alpha-GaAsO4; PBEsol; highest Γ-point phonon frequency of the simulation cell 921.9 cm^-1
MoAl5 (R-3c), neutral Mo vacancy, 48-atom cell; LDA; mean density of states in a window of roughly ±0.4 eV centred on E_F 0.283 states/eV per atom
Nb3TaC2N2 (Pmm2, no. 25), oxygen substituting for nitrogen (next to 6 Nb), 25% O doping; r2SCAN; mean density of states in a window of roughly ±0.4 eV centred on E_F 0.449 states/eV per atom
Ag3PS4 (Pmn2_1, no. 31), (100) facet, 3.8-Å-thick slab; MACE-MPA-0 (machine-learned potential); surface energy 0.33 J m-2
ordered Hf0.6Zr0.4N (C2/m, no. 12); PBEsol; mean density of states in a window of roughly ±0.4 eV centred on E_F 0.315 states/eV per atom
rutile-type SiO2, (001) facet, 6.7-Å-thick slab; PW91; calculated energy band gap 2.10 eV; vs experiment: bulk SiO2 (P42/mnm): optical gap 8.75 eV (single crystal, 290 K, optical absorption threshold)
MoNbSe4 (Pmma, no. 51), 2D sheet, 2-layer-thick film; rSCAN; work function 5.74 eV
GePb2SiC3Sn (P1); PBEsol; density 7.790 g/cc; nearest-neighbor distance averaged over all atoms 2.097 angstrom; lattice constant a 5.263 angstrom; b 5.278 angstrom; c 6.239 angstrom; avg. distance from Si to its 3 NNs 1.911 angstrom
rutile GeO2 (P4_2/mnm, no. 136), neutral missing oxygen atom, simulation box of 24 atoms; PBE; calculated maximum gap around the Fermi energy 1.123 eV; calculated HOMO-LUMO energy gap ΔE_HL 1.123 eV; vs experiment: undoped GeO2 (rutile, P42/mnm): band gap 4.68 eV
BiSbSTe2 (R3m, no. 160); PBE+D3(BJ); volume 29.6 Å³ per atom
tetragonal perovskite ZrSrO3; revPBE; ΔE_f -3.12 eV/atom; vs experiment: ZrSrO3 (Pnma): formation enthalpy -1767.3 kJ/mol (298 K)
FeB, (001)-oriented slab, approximately 7 Å thick, with Al on the outermost B sites; PBE; net magnetic moment μ 0.65 μB/atom
V2MgO6 (C2/m, no. 12), (110) facet, 6.5-Å-thick slab; PBEsol; nearest-neighbor distance averaged over all atoms 1.711 angstrom; z_max − z_min of the slab's atomic positions 5.134 angstrom; minimum atomic pair distance r_min 1.629 angstrom
TiO2, (001)-oriented slab, thickness: approx. 9 Å; LDA; ionization potential 6.76 eV
MoWS2Te2 (Cm, no. 8); PET-OMAD-S+D3(BJ) (machine-learned potential); ΔE_f -0.57 eV/atom
B9GeAl2Sb12 (Cm), far pair; r2SCAN (remark: doubtful: it includes the strain energy of another functional's geometry); pair association energy (negative favors association) -0.351 eV
ordered AlAs0.75P0.25 (P-43m, no. 215); GFN1-xTB (tight binding); volume 21.5 Å³ per atom
ThAl2 (Fd-3m); r2SCAN+rVV10; mean density of states in a window of roughly ±0.4 eV centred on E_F 0.742 states/eV per atom
ordered TiSi0.5Ge0.5 (Pmmm, no. 47), gallium substituting for germanium, (100) biaxial strain ε_∥ = -1.2% (ordered-cell indexing), 1 of 8 sublattice sites; PBE; lattice constant a 3.717 angstrom; b 3.745 angstrom; c 4.393 angstrom; ⟨d⟩ from the doped site to its 12 NNs 2.781 angstrom; change in cell volume per atom 0.227 %
C (Ia-3), (001) surface, 8.9 Å film, hydrogen-capped; non-SCC DFTB+LJ (tight binding); calculated energy band gap 6.00 eV; vs experiment: bulk C (diamond, Fd-3m): band gap 5.45 eV
GaInSSe (R3m, no. 160), 2D sheet, 1-layer slab; PBE+D3(BJ); ionization potential 5.81 eV
rutile MgF2 (P4_2/mnm, no. 136); PBEsol; calculated maximum gap around the Fermi energy 6.708 eV; calculated HOMO-LUMO energy gap ΔE_HL 6.708 eV; vs experiment: band gap 12.2 eV
W4Ge3Si5 (Amm2), neutral W vacancy (next to 1 Ge and 9 Si), 24-atom cell, from the pure elements; optB88-vdW (remark: doubtful: it includes the strain energy of another functional's geometry); formation enthalpy 2.64 eV
3R-MoSSe, 2D sheet, 3-layer-thick film; HSE03 (remark: doubtful); electron affinity χ 3.52 eV
As2S3 (P2_1/c, no. 14), 2D sheet, 1-layer slab; PBE+D3(BJ); ionization potential 5.79 eV
MoWGe2Si2 (C2/m, no. 12), (100) facet, 12.0-Å-thick slab; PBEsol; work function 4.48 eV
1T-PtSe2 (P-3m1, no. 164); revTPSS; mean density of states in a window of roughly ±0.4 eV centred on E_F 0.241 states/eV per atom
HfTeO5 (Pnma, no. 62); PBE; volume 19.3 Å³ per atom
NbMo2 (P-3m1), Ta substituting for Nb, 1 in 9; PBEsol; lattice constant a 3.033 angstrom; c 6.184 angstrom; ⟨d⟩ from the doped site to its 12 NNs 2.887 angstrom; change in cell volume per atom 0.058 %
Mo, (111) facet, 6.4-Å-thick slab; revPBE; mean density of states in a window of roughly ±0.2 eV centred on E_F 1.079 states/eV per atom
1T-HfSe2 (P-3m1, no. 164), 2D sheet, 4-layer-thick film; r2SCAN+D3(BJ); cleaving energy 0.36 J m-2
Al5PAs3Sb (Imm2, no. 44), (010) facet, 4.1-Å-thick slab; PBEsol; electron affinity χ 3.74 eV